We ran PBEsol on tetragonal InAgSe2 (-3% strain applied along the [110] axis) (remark: without LO-TO splitting) and found that its highest optical phonon frequency at Γ is 206 cm^-1. When unstrained InAgSe2 (I-42d) is measured, the highest zone-centre phonon is 219 cm⁻¹ (single crystal, polarised far-infrared reflectivity at room temperature).

When HfZr2SiC4 (P3m1) (+0.75% biaxial strain in the (11-20) plane) is calculated with r2SCAN (remark: without LO-TO splitting), the highest optical phonon frequency at Γ is 757 cm^-1.